[MACE-MPA-0 (machine-learned potential)] rhombohedral Al2As5In5P2 (R3m), uniaxial [0001] strain of -1%: volume = 26.7 Å³ per atom
[LDA] tetragonal CNZr2 (P4/mmm), uniaxial [001] strain of +3% (remark: without LO-TO splitting): highest zone-center phonon frequency = 540 cm⁻¹
[PBEsol] rhombohedral KNbSe3 (R3m): lowest optical phonon at the zone centre (negative if imaginary) = 32.32 cm⁻¹
[PBE] Hf2ZrNbO8 (P-42m): volume = 11.2 Å³ per atom
[PBE] rhombohedral Al9Co8Ti13 (R3m): lattice constant a = 8.458 Å, lattice constant c = 20.80 Å
[r2SCAN] cubic O6Pb2RuTi (Fm-3m): density of states at the Fermi level = 0.238 states/eV per atom, spin polarisation near the Fermi level = -100 %, largest spin moment on one atom = 1.127 μB
[r2SCAN+rVV10] monoclinic CrF2 (chromous fluoride) (P2_1/c), ε_biax = +1.2% in the (100) plane: net magnetic moment = 1.33 μB per atom
[r2SCAN] tetragonal Al2RhRu3Ti2 (P4/mmm), ε_biax = -1% in the (001) plane: strain normal to the (001) plane = 0.680 %
[PBEsol] B1 potassium iodide: volume = 43.0 Å³ per atom [experiment: volume = 44.09 Å³/atom (diffraction)]
[PET-OMAD-S (machine-learned potential)] triclinic Ge3N8SiZn4 (P1), uniaxial [010] strain of +2.4%: energy relative to the unstrained cell = 3.808 meV/atom, uniaxial stress, positive in tension = 4.387 GPa
[PBEsol] tetragonal MnNi6Pd5 (P4/mmm): theoretical band gap = 0.00 eV
[LDA] monoclinic PtSe2Te2V (Pm): net magnetic moment = 0.14 μB per atom
[PBE] rhombohedral AlCdInO4 (R3m): lowest optical phonon at the zone centre (negative if imaginary) = 69.21 cm⁻¹
[PBE] orthorhombic Co2NiSi2V (Pmn2_1): density of states within about 0.4 eV of the Fermi level = 0.990 states/eV per atom
[PET-OMAD-S (machine-learned potential)] α-trigermanium tetranitride, ε_biax = -2% in the (10-10) plane: volume = 12.1 Å³ per atom
[LDA] tetragonal Ba6O2SnZr (P4/mmm), uniaxial [001] strain of +2%: volume = 31.1 Å³ per atom
[r2SCAN0] B8 magnesium telluride, at a pressure of 3 GPa: theoretical band gap = 2.58 eV [experiment: MgTe (phase not stated) at ambient pressure: band gap = 3.49 eV]
[PBE] Sr3Hf2SnO9 (P4/mmm), +5.4% shear strain between [110] and [001]: hole mass (harmonic mean over directions) = 1.345 m_e, energy relative to the unstrained cell = 10.45 meV/atom, shear stress = 4.411 GPa
[MACE-MPA-0 (machine-learned potential)] tetragonal Ba3Sn2 (P4_32_12), uniaxial [001] strain of -1.5%: energy relative to the unstrained cell = 1.147 meV/atom, uniaxial stress, positive in tension = -0.621 GPa
[PBEsol] rhombohedral Ga4PbSi (R3m): density of states within about 0.2 eV of the Fermi level = 0.425 states/eV per atom
[WC] cubic O6SnSr2Ti (Fm-3m), at a pressure of 6 GPa: theoretical smallest direct gap = 3.322 eV
[r2SCAN] orthorhombic CrN4Nb3 (Imm2): volume = 10.2 Å³ per atom
[PBE] rhombohedral O6Pb2SnTi (R3m): hole mass (harmonic mean over directions) = 0.693 m_e
[PET-OMAD-S (machine-learned potential)] monoclinic F2O9Pb2Ti4 (C2/m), under +1.12% shear between [010] and [100]: energy relative to the unstrained cell = 0.258 meV/atom, shear stress = 0.601 GPa
[GFN1-xTB (tight binding)] cubic Ga2O3 (gallium sesquioxide) (Ia-3), at a pressure of 10 GPa: volume = 10.1 Å³ per atom [experiment: Ga2O3 (C2/m) at ambient pressure: volume = 10.44 Å³/atom (273 K, diffraction)]
[BLYP] γ′-Co3Ta, ε_biax = -0.75% in the (110) plane: density of states within about 0.2 eV of the Fermi level = 1.009 states/eV per atom, mean Fermi velocity = 2.494 10⁵ m/s, energy relative to the unstrained cell = 1.938 meV/atom, mean in-plane stress, positive in tension = -3.350 GPa
[PBE] cubic AgCs2F6Y (Fm-3m), ε_biax = +1.5% in the (110) plane: theoretical band gap = 3.32 eV
[HSE06] Bi2GeTe4, 2D sheet, uniaxial strain of +2% parallel to the shortest primitive vector: theoretical smallest direct gap = 1.396 eV
[PBEsol] monoclinic As3Sb (Pm), uniaxial [001] strain of +1.6%: energy relative to the unstrained cell = 2.009 meV/atom, uniaxial stress, positive in tension = 1.701 GPa
[PBE+rVV10L] cubic AuPt (Pm-3m) (remark: doubtful): energy relative to the CuPt type structure = 92.62 meV/atom
[PBE+D3(BJ)] trigonal Ga2In2SSe3 (P3m1): volume = 26.1 Å³ per atom
[EAM (force field)] hexagonal AgCo (P-6m2): shear modulus (Hill average) = 45.85 GPa, Young's modulus (Hill average) = 124.3 GPa, elastic constant C11 = 225.9 GPa, elastic constant C12 = 130.1 GPa, elastic constant C13 = 95.94 GPa, elastic constant C33 = 202.2 GPa